Task: estimate the PBE0 result for B2AsSb (P-4m2, no. 115) ((001)-plane biaxial strain: -0.75%).
Answer: calculated E_g (direct) 2.226 eV

Q: What does HSE06@PBE give for ferroelectric lithium niobate (R3c, no. 161) (under 16 GPa pressure)?
A: The calculated E_g (direct) is 5.719 eV.
When LiNbO3 (R3c) at ambient pressure is measured, the smallest direct gap is 4.3 eV (single crystal, 298 K, direct transition).

Task: estimate the GW (G0W0@PBE) result for rock-salt calcium oxide (Fm-3m, no. 225) (under 10 GPa pressure).
Answer: calculated E_g (direct) 6.307 eV
When CaO (NaCl type, Fm-3m) at ambient pressure is measured, the smallest direct gap is 6.88 eV (single crystal, 2 K, direct gap at X point).

Task: estimate the PBE+D3(BJ) result for cubic barium fluoride (Fm-3m, no. 225) (under 2 GPa pressure).
Answer: calculated E_g (direct) 6.954 eV
As measured, BaF2 (Fm-3m) at ambient pressure has a smallest direct gap of 11.0 eV (far-UV reflectance).

Q: What does PBE0@PBE give for rock-salt CaSe (Fm-3m) (at 4 GPa)?
A: The calculated E_g (direct) is 4.700 eV.
In the lab, CaSe (Fm-3m) at ambient pressure shows a smallest direct gap of 4.9 eV.

Task: estimate the GW (G0W0@PBE) result for zinc-blende InP (F-43m) (+2.4% uniaxial strain along [110]).
Answer: calculated E_g (direct) 1.036 eV
In the lab, unstrained InP (cubic (-43m), F-43m) shows a band gap of 1.35 eV.

Task: estimate the LDA result for wurtzite AlN (P63mc).
Answer: calculated E_g (direct) 4.189 eV
In experiments on it, the band gap is 6.2 eV (adamantine, 300 K).

Task: estimate the LDA result for Mg2PI (R-3m, no. 166).
Answer: calculated E_g (direct) 1.351 eV